CaY2InC (P4/mmm)
functional: rSCAN
calculated energy gap: 0.0 eV

vanadium disulfide (R-3m, #166), +0.8% biaxial strain in the (0001) plane
functional: rVV10
remark: without LO-TO splitting
highest optical phonon frequency at Γ: 399 cm⁻¹
lab value: unstrained VS2 (P-3m1): highest zone-centre phonon = 390 cm⁻¹ (powder, 5 K, far-infrared absorption in a CsI pellet)

FrInO2 (I-42d)
functional: r2SCAN+D3(BJ)-ATM
electron effective mass: 0.28 m0

ordered Sr0.5Ca0.5O (R-3m, #166), -3% biaxial strain in the (11-20) plane
functional: mTASK
calculated direct gap E_g,dir: 5.549 eV